crystal	space group	case	method	remark	result	measured
Zr₄CN	No. 65	biaxially strained by +2% in the (010) plane, cell otherwise fixed	HSEsol	-	theoretical bandgap energy 0.00 eV	-
In₄B₂As₃Sb₃	No. 156	using the Ga₄B₂As₃Sb₃ cell parameters	DFT-PBEsol	-	density of states within about 0.4 eV of the Fermi energy 0.243 states/eV per atom	-
Mg₃Pt₂Au	No. 123	-0.75% equibiaxial strain in (110)	SCAN	-	density of states within about 0.2 eV of the Fermi energy 0.218 states/eV per atom	-
BaTiO₃	No. 11	-	DFT-PBEsol	without LO-TO splitting	top zone-centre optical mode 812 cm^-1	BaTiO3 (P4mm): highest zone-centre phonon = 515 cm⁻¹ (single crystal, Raman)
ordered In₀.₄Al₀.₆P₀.₄Sb₀.₆	No. 160	at a pressure of 1 GPa	DFT (r2SCAN)	without LO-TO splitting	top zone-centre optical mode 436 cm^-1	-
L12 TaRh₃	-	-	DFT-PBEsol	-	wavenumber of the lowest-lying optical phonon at the Brillouin zone centre (negative if imaginary) 131.8 cm^-1	-
CuO	No. 131	using the AgO cell parameters	DFT (r2SCAN)	without LO-TO splitting	top zone-centre optical mode 332 cm^-1	unstrained CuO (monoclinic (tenorite), C2/c): highest zone-centre phonon = 625 cm⁻¹ (powder, 300 K, Raman spectroscopy)
Li6YLuAs4	C2/m	+3% biaxial strain in the (100) plane	hybrid DFT (HSE06)	-	wavenumber of the lowest-lying optical phonon at the Brillouin zone centre (negative if imaginary) 77.62 cm^-1	-
Li₅AgH₄At₂	No. 21	-	DFT (r2SCAN)	-	hole effective mass m_h* harmonically averaged over directions 0.473 m0	-
Sn₂TiS₂Se₄	No. 156	-	r2SCAN+D3(BJ)	-	crystallographic density D_x 5.138 g/cm^3; avg. NN distance r_NN 2.600 Å; a-axis length 3.694 Å; c lattice constant 18.19 Å; mean distance between the titanium site and the 6 closest atoms 2.536 Å	-
In₄Al₃N₆As	No. 160	-	HSE12	-	density of states within about 0.4 eV of the Fermi energy 0.034 states/eV per atom	-
CaSO₂	No. 41	-	hybrid DFT (HSE06)	-	electron effective mass 2.20 m0	-
Sr6Cu2AuBi3	Immm	-	DFT-PBEsol	-	wavenumber of the lowest-lying optical phonon at the Brillouin zone centre (negative if imaginary) 32.54 cm^-1	-
InGa	P-6m2	-	HSE03	-	theoretical bandgap energy 0.00 eV	-
Fe₅Ga	No. 65	-	MS-PBEl	-	net magnetization 2.05 μB/atom	-
Sr₂Ca₄TeSe₄S	No. 5	-	DFT-PBEsol	-	heat of formation -1.99 eV atom⁻¹	-